According to HSE06 hybrid DFT, Zn₄HgS₂Te₃ in Cm has a calculated smallest valence-to-conduction band gap at the same k-point of 1.487 eV.
At the optB88-vdW level, Ce₂N₂Cl₅ in Cmmm (pressurized to 2 GPa) (remark: doubtful: the run may have ended in a false, metastable or unconverged electronic or spin state) shows a volume per atom of 25.6 Å3/atom.
According to DFT (PBEsol), Al₄SnCo₇ in P3̄m1 has a formation energy of -0.24 eV per atom.
At the B3LYP level, GaAl₂InAs₂Sb₂ in Cm shows a calculated smallest valence-to-conduction band gap at the same k-point of 1.372 eV and an optical transition energy (median) of 4.580 eV.
According to GLLB-SC, SnBe₂GePAs₃ in P1 has an electron effective mass m* of 0.33 mₑ.
At the HSE06 hybrid DFT level, Al₅Ni₄Rh in P3m1 (pressurized to 2 GPa) shows a calculated E_gap of 0.00 eV.
According to PET-OMat-S (machine-learned potential), Ni₂PdB in Cmcm has a formation energy of -0.22 eV per atom.
At the DFT-LDA level, GeSe in P6₃/mmc shows a volume per atom of 21.3 Å3/atom. Measurements on GeSe (Pnma) find a volume of 22.91 Å³/atom (diffraction).
According to ωB97X, C₂₄H₁₅F₆O₈PSe₈ in P1̄ (remark: doubtful) has a calculated smallest valence-to-conduction band gap at the same k-point of 3.293 eV.
At the r2SCAN meta-GGA level, In3AlN2As2 in P3m1 (remark: doubtful: the cell is unstable against strain in DFT) shows a Young's modulus (Voigt–Reuss–Hill average) of 36.12 GPa, a VRH Poisson's ratio of 0.428 and a theoretical Vickers hardness (Hv, empirical model) of 1.910 GPa.
At the DFT (PBEsol) level, 2H-AlAgO₂ (remark: doubtful: two programs disagree under PBEsol) shows a reciprocal of the direction-averaged inverse hole effective mass of 3.213 mₑ.
At the DFT (PBEsol) level, Cu4O3 in I41/amd (-0.8% biaxial strain in the (110) plane) shows a N(E) within ~0.4 eV of EF of 0.442 states/eV per atom, a spin polarization near the Fermi level of 3.23 % and a largest local magnetic moment (spin contribution) of 0.258 μB. Experiment gives Cu4O3 (I41/amd) an ordered moment of 0.46 μB (for Cu, on Cu²⁺, the only magnetic site, by neutron diffraction, on a natural single crystal).
According to HSE06 hybrid DFT, Ag6Cu in R-3 has a calculated E_gap of 0.00 eV.
At the PBEsol+DMFT level, D022 Al₃V shows a calculated E_gap of 0.00 eV.
At the QSGW level, PtSnO₄ in P2/m shows a calculated smallest valence-to-conduction band gap at the same k-point of 2.350 eV.
According to PET-OMat-S (machine-learned potential), PtCoTi₆ in I4/mmm has a bulk modulus K of 132 GPa.
According to r2SCAN meta-GGA, Zn₂BaRb₂S₄ in P1̄ has a volume per atom of 29.1 Å3/atom.
According to PET-MAD-S 1.6 (machine-learned potential), Hg₂Zn₂S₃Te in R3m has a Hill-averaged shear modulus GH of 18.41 GPa, a Young's modulus (Voigt–Reuss–Hill average) of 49.77 GPa, a C11 of 82.38 GPa, a C12 of 41.69 GPa, a C13 of 39.63 GPa and a C33 of 98.36 GPa.
At the r2SCAN meta-GGA level, ordered Hg₀.₆Zn₀.₄S in R3m shows a volume per atom of 23.4 Å3/atom.
According to LAK, Hf₆Sc₂AsP₃ in Amm2 has a N(E) within ~0.4 eV of EF of 0.568 states/eV per atom.
According to PET-MAD-S 1.6 (machine-learned potential), Hg₃Pb₃S₂Te₄ in P3m1 has a formation energy of -0.26 eV per atom.
According to DFT (PBEsol), CaHfPb2O6 in P4mm has a volume per atom of 14.6 Å3/atom.
At the HSE06 hybrid DFT level, MgKPO₄ in P2₁/c shows an electron effective mass m* of 0.51 mₑ.
At the r2SCAN meta-GGA level, V₂Ba₃O₈ in R3̄m ((0001) biaxial strain, ε = -2%) shows a reciprocal of the direction-averaged inverse hole effective mass of 2.250 mₑ, an E_strain of 5.875 meV per atom and a half-trace of the in-plane stress tensor (compression negative) of -2.772 GPa.